DFT results

1. Al2W3O12 (space group Pbcn): PBEsol volume per atom 15.6 Å³ per atom
2. HfSnPtTe<sub>6</sub> (space group #156): LDA D(E) averaged from about 0.2 eV below to about 0.2 eV above E<sub>F</sub> 0.366 states/eV per atom
3. triclinic CaGe<sub>2</sub>O<sub>5</sub>: r2SCAN electron effective mass 0.35 mₑ
4. Au<sub>5</sub>Zn (space group #189): LDA volume per atom 16.3 Å³ per atom
5. TaV<sub>4</sub>Mo (space group #65): PBEsol Debye temperature derived from elastic moduli 358.8 K
6. CsRbCu4Cl4I2 (space group Pm): SG4 formation energy per atom -0.88 eV atom⁻¹
7. C20H16Br2 (space group P-1), +0.75% biaxial strain in the (001) plane: rVV10 (remark: doubtful) electron effective mass 1.62 mₑ
8. Au4S3 (space group I41/amd), on the lattice of Cu4S3: PBEsol D(E) averaged from about 0.4 eV below to about 0.4 eV above E<sub>F</sub> 0.407 states/eV per atom
9. MgCd2ZnTe4 (space group P3m1): PET-OMAD-S (machine-learned potential) volume per atom 32.4 Å³ per atom
10. Rb3RhO4 (space group I4/mmm), -3% uniaxial strain along [100]: PBEsol volume per atom 19.0 Å³ per atom
11. MoSiO<sub>2</sub> (space group #156), at 4 GPa: rev-vdW-DF2 theoretical band-gap energy 0.00 eV
12. Sc<sub>3</sub>PtAu<sub>2</sub> (space group #123): LDA formation energy per atom -0.99 eV atom⁻¹
13. Sn<sub>2</sub>SiSSe<sub>5</sub> (space group #156): rVV10 formation energy per atom -0.25 eV atom⁻¹
14. Ti3TaNb2GeSi2 (space group Imm2): PBEsol volume per atom 15.7 Å³ per atom
15. Cr<sub>2</sub>CN (space group #187): PET-OMat-S (machine-learned potential) volume per atom 8.3 Å³ per atom
16. NaGaCl3Br (space group Cm): PBEsol volume per atom 29.6 Å³ per atom
17. CoPt (space group Pnma): MS-B86bl D(E) averaged from about 0.2 eV below to about 0.2 eV above E<sub>F</sub> 0.674 states/eV per atom, spin polarization ratio near the Fermi energy -48.57 %, maximum local spin moment 2.069 μB; vs lab value: CoPt (P4/mmm): ordered moment = 1.7 μB (powder, for Co, neutron diffraction)
18. La<sub>4</sub>RhCu<sub>3</sub> (space group #25): HSEsol D(E) averaged from about 0.2 eV below to about 0.2 eV above E<sub>F</sub> 0.681 states/eV per atom
19. BrI (space group P63/mmc): HSE06+D3(BJ) (remark: doubtful: it includes the strain energy of another functional's geometry) formation energy per atom 0.21 eV atom⁻¹; vs lab value: BrI (Cmc21): formation enthalpy = -2.5 kcal/mol (from solid iodine and liquid bromine, calorimetry)
20. CuAg2PCl6 (space group R3): r2SCAN+D3(BJ) formation energy per atom -0.62 eV atom⁻¹
21. GaAs5 (space group Cc), at 4 GPa: rev-vdW-DF2 cell parameter a 8.845 Å, lattice parameter b 10.84 Å, c-axis lattice parameter 5.390 Å, crystallographic density D<sub>x</sub> 6.132 g/cm^3, average nearest-neighbor distance 2.495 Å, d<sub>min</sub>(Ga–first shell) 2.555 Å
22. La<sub>6</sub>FeBi<sub>2</sub> (space group #189): AM05 volume per atom 30.3 Å³ per atom
23. Fe<sub>8</sub>Ag (space group #139): PBEsol cell parameter a 8.569 Å, c-axis lattice parameter 2.891 Å, crystallographic density D<sub>x</sub> 8.677 g/cm^3, average nearest-neighbor distance 2.400 Å, d<sub>min</sub>(Fe–first shell) 2.303 Å, distance from Fe to its farthest first-shell neighbor 3.017 Å
24. Ca<sub>2</sub>LiGa<sub>3</sub>Al<sub>4</sub> (space group #115): r2SCAN formation energy per atom -0.36 eV atom⁻¹
25. Ti5In (space group Cmmm): PET-MAD-S 1.6 (machine-learned potential) volume per atom 17.9 Å³ per atom
26. CoPtNi2Si4 (space group I4mm), +2.4% biaxial strain in the (001) plane, other dimensions held: MACE-MPA-0 (machine-learned potential) strain energy per atom 15.23 meV/atom, ⟨σ<sub>∥</sub>⟩ (tension positive) 7.620 GPa
27. CaPbTl<sub>2</sub>Se<sub>2</sub>Br<sub>2</sub> (space group #160): rev-vdW-DF2 hole effective mass (harmonic mean over directions) 0.379 mₑ
28. LaYMgAl (space group #99), on the lattice of LaYAgAl: SCAN (remark: doubtful) mean Fermi velocity ⟨v<sub>F</sub>⟩ 2.472 10⁵ m/s
29. PtPd<sub>3</sub>Ga<sub>4</sub> (space group #146): PBEsol volume per atom 14.6 Å³ per atom
30. LaIn3 (space group Pm-3m), on the lattice of CaIn3: WC (remark: without LO-TO splitting) top zone-centre optical mode 157 cm⁻¹
31. tetragonal Heusler Rh<sub>2</sub>CoSb: PBEsol+SOC magnetic moment 0.50 Bohr magnetons per atom; vs lab value: saturation moment per atom = 0.65 μB (tetragonal D0_22 Heusler, single crystal, 2 K, magnetometry)
32. TaRuCoGa (space group #216), -1% biaxial strain in the (111) plane: PBEsol+SOC D(E) averaged from about 0.2 eV below to about 0.2 eV above E<sub>F</sub> 0.556 states/eV per atom, maximum local spin moment 0.760 μB, magnitude of the largest atomic orbital magnetic moment 0.036 μB